DFT results

With PBEsol, we obtain for ZrTiN2 (#12) (remark: doubtful: it relaxed to a cell whose proportions differ from the given one's by over 8%) a volume of 11 Å³/atom.

Calculations on Ti2RuZn (#123) with r²SCAN+rVV10 yield a volume of 15 Å³/atom.

With PBEsol, we obtain for Zr4CuGa (I422) a volume of 19 Å³/atom.

With MS1, we obtain for hexagonal La2O3 (P-3m1) (+3% uniaxial strain along [11-20]) a volume of 17 Å³/atom. In experiments on unstrained La2O3 (Ia-3), the volume is 18.62 Å³/atom (diffraction).